Computed values

Crystal, Space group, Case, Theory, Remark, Result, observed
CoYF5, C2/c, -, DFT (PBEsol), -, net moment 0.43 μB per atom, -
Al7Ni2Co3Pt2, P2/m, "+4.5% shear, axes [010] and [100]", DFT (PBEsol), -, density of states within about 0.4 eV of the Fermi level 0.516 states/eV per atom; spin polarisation near the Fermi level -5.76 %; largest spin moment on one atom 0.529 μB; energy relative to the unstrained cell 9.676 meV/atom; shear stress 5.617 GPa, -
CoZrHf2, Cmc21, under uniaxial strain of -0.8% in the [100] direction, HISS, -, volume 19.6 Å³ per atom, -
SnCs2ClBr5, I4mm, -, DFT (PBEsol), -, volume 34.4 Å³ per atom, -
Bi3Cd2MnS6, C2/m, -, MACE-MPA-0 (machine-learned potential), not the ground state, volume 25.7 Å³ per atom, -
SnSr2Ba2S5, P1, "ordered, space group P1, 56% unlike pairs", PET-OMat-S (machine-learned potential), -, volume 30.1 Å³ per atom, -
36H-SiC, P3m1, "+6.75% shear, axes [0001] and [11-20]", GFN1-xTB (tight binding), -, calculated band gap 1.93 eV, "unstrained SiC (4H polytype, P63mc): band gap 3.26 eV"
GaV3Mn2S8, R-3m, -, DFT (r2SCAN), not the ground state, energy of formation -1.11 eV per atom, -
Hg2Cs2Br2I3Cl, Pm, under uniaxial strain of -0.8% in the [001] direction, DFT-LDA, doubtful, hole mass (harmonic mean over directions) 1.747 m_e, -
Fe3CoPtNi7, Pmmm, -1% biaxial strain in the (001) plane, hybrid DFT (HSE06), -, "density of states within about 0.4 eV of the Fermi level 0.188 states/eV per atom; spin polarisation near the Fermi level -0.10 %; largest spin moment on one atom 3.523 μB; energy relative to the unstrained cell 1.865 meV/atom; mean in-plane stress, positive in tension -2.740 GPa", -
Ni8PtPdCo2, C2/m, -, optPBE-vdW, -, net moment 0.75 μB per atom, -
Sc5PTe4, Immm, -, PET-MAD-S 1.6 (machine-learned potential), -, bulk modulus 65 GPa, -
Cs2ScI5, P4/mmm, +1.5% uniaxial strain along [001], optB86b-vdW, doubtful, hole mass (harmonic mean over directions) 0.953 m_e, -
MoNi3, Pmmn, -1.2% biaxial strain in the (010) plane, EAM (force field), doubtful: it relaxed to a cell whose proportions differ from the given one's by over 8%, "energy relative to the unstrained cell 2.958 meV/atom; mean in-plane stress, positive in tension -3.319 GPa", -
Y2Co2CIn2, C2/m, -, PET-OMat-S (machine-learned potential), -, volume 18.9 Å³ per atom, -
NiMn4C2As, P-6m2, (11-20) in-plane biaxial strain of +0.8%, DFT (PBEsol), -, volume 10.5 Å³ per atom, -
Al3Pd5, Cmmm, -, PET-OMat-S (machine-learned potential), -, shear modulus (Hill average) 62.99 GPa; Young's modulus (Hill average) 166.5 GPa; highest zone-centre vibration of the computed cell 363.2 cm⁻¹; Poisson's ratio (Hill average) 0.322; longitudinal speed of sound in a polycrystal 5.258 km/s; transverse speed of sound in a polycrystal 2.695 km/s, -
AuScO2, R-3m, -, PBEsol+U, -, calculated band gap 1.79 eV, -
Fe2Pt5Ni2Si, P4/mmm, -, PET-OMat-S (machine-learned potential), -, shear modulus (Hill average) 57.20 GPa; Young's modulus (Hill average) 156.3 GPa; elastic constant C11 307.5 GPa; elastic constant C12 114.6 GPa; elastic constant C13 164.0 GPa; elastic constant C33 250.0 GPa, -
GaNi7, I4/mmm, -, DFT (r2SCAN), doubtful, volume 10.8 Å³ per atom, -
NbHf3CN2, Imm2, under uniaxial strain of -0.5% in the [001] direction, DFT (r2SCAN), -, lattice constant a 4.440 Å; lattice constant b 4.558 Å; lattice constant c 9.058 Å; density 12.11 g/cm³; mean distance to the nearest neighbour 2.197 Å; shortest distance from C to its first shell of neighbours 2.224 Å, -
FeMn, P-6m2, "ordered, space group P-6m2, 64% unlike pairs", hybrid DFT (HSE06), -, density of states within about 0.2 eV of the Fermi level 0.345 states/eV per atom; spin polarisation near the Fermi level -33.87 %; largest spin moment on one atom 3.902 μB, -
ZrAl3-type InPd3, I4/mmm, under uniaxial strain of +0.5% in the [001] direction, DFT (PBEsol), -, volume 15.6 Å³ per atom, -
Pd5ZnSb, P4/mmm, -, PET-OMAD-S (machine-learned potential), without LO-TO splitting, top optical phonon 225 cm⁻¹, -
Pd3Se4, Fd-3m, -, DFT (PBEsol), -, density of states within about 0.4 eV of the Fermi level 0.511 states/eV per atom; shear modulus (Hill average) 15.19 GPa; Young's modulus (Hill average) 43.45 GPa; elastic constant C11 121.0 GPa; elastic constant C12 94.44 GPa; elastic constant C44 16.63 GPa, -
W3CAs, Cmcm, -, N12, -, volume 13.3 Å³ per atom, -
BiZnK, P4/nmm, -, optB88-vdW, -, shear modulus (Hill average) 9.70 GPa; Young's modulus (Hill average) 25.34 GPa; elastic constant C11 36.00 GPa; elastic constant C12 18.16 GPa; elastic constant C13 14.17 GPa; elastic constant C33 32.07 GPa, -
C14H14N4O4, P-1, -, r2SCAN+D3(BJ), -, lattice constant a 4.624 Å; lattice constant b 8.615 Å; density 1.526 g/cm³; mean distance to the nearest neighbour 1.135 Å, -
Pb7Nb10, P-31m, -, hybrid DFT (HSE06), -, volume 20.8 Å³ per atom, -
Au3RbS2, C2/m, -, DFT (r2SCAN), -, calculated band gap 1.68 eV, -
C6Cl2N2S4, P21/c, (001) in-plane biaxial strain of -1.2%, rVV10, -, mean electron mass 1.34 electron masses, -
Cu2SrO2, I41/amd, -, GLLB-SC, -, hole mass (harmonic mean over directions) 1.090 m_e, -